First-principles data

formula & symmetry & system & measured & theory & remark & volume [Å³/atom] \\
\hline
Ag2As3CuSr3 & R32, No. 155 & at 4 GPa & - & r2SCAN & - & 22.9 \\
Hg4SSeTe2 & P-42m & - & - & PET-MAD-S 1.6 (machine-learned potential) & - & 31.6 \\
Ca2PdAu & Fm-3m & +1% biaxial strain in the (110) plane & - & PET-OMat-S (machine-learned potential) & - & 23.6 \\
Al4NiRhRu2 & Pmm2, No. 25 & -2% uniaxial strain along [100] & - & r2SCAN & - & 12.8 \\
Ba4O5Pb & I4, No. 79 & - & - & PET-OMat-S (machine-learned potential) & - & 21.5 \\
K2Na2O4Sn & C2/m, No. 12 & - & - & HSE06 & - & 16.0 \\
AlPtSr & P-62m, No. 189 & - & - & vdW-DF3-opt1 & - & 21.3 \\
N6Ti5Zr & P4/mmm, No. 123 & - & - & PBEsol & - & 9.8 \\
RuTi2Zn & P4/mmm, No. 123 & - & - & rMS-RPBEl & - & 15.0 \\
InSnF5 & Immm & - & - & PBEsol & - & 20.3 \\
O6PbSn2 & Cm, No. 8 & - & - & PBEsol & - & 13.5 \\
AlCo2Mn & Fm-3m, No. 225 & +0.8% biaxial strain in the (001) plane & - & r2SCAN+rVV10 & - & 11.3 \\
Si5C & P-6m2 & - & - & r2SCAN+SOC & - & 16.7 \\
TiTa4 & R-3m & -2.4% biaxial strain in the (0001) plane & - & PET-OMAD-S (machine-learned potential) & - & 17.1 \\
eta-AuSn4 & Ccce, No. 68 & - & AuSn4 (Aea2): volume 24.84 Å³/atom (diffraction) & r2SCAN+D3(BJ)+SOC & - & 24.9 \\
Cd2Se3Zn & P3m1, No. 156 & -2% uniaxial strain along [0001] & - & Stillinger-Weber (force field) & - & 25.6 \\
CuSiO3 & Pmma & -1% biaxial strain in the (001) plane & unstrained CuSiO3 (R-3): volume 15.50 Å³/atom (diffraction) & rVV10 & not the ground state & 11.7 \\
Pt4S7Te & R3m & - & - & HSE06 & - & 21.7 \\
Cd2MgSe3 & Cmc21, No. 36 & -2% biaxial strain in the (001) plane & - & r2SCAN & - & 27.3 \\
CdMgO2 & R-3m, No. 166 & +1.6% biaxial strain in the (0001) plane & - & PBEsol+D3(BJ) & - & 11.1 \\
AlCu3 & R-3m, No. 166 & - & - & mBEEF & - & 12.3 \\
PbSnS2 & R-3m & +0.5% biaxial strain in the (0001) plane & - & PBEsol & - & 24.8 \\
MoP & P-6m2 & -1.5% biaxial strain in the (11-20) plane & unstrained MoP (P-6m2): volume 14.35 Å³/atom (diffraction) & r2SCAN & - & 14.2 \\
Rh3Ti2Y & P4/mmm, No. 123 & - & - & LDA & - & 15.7 \\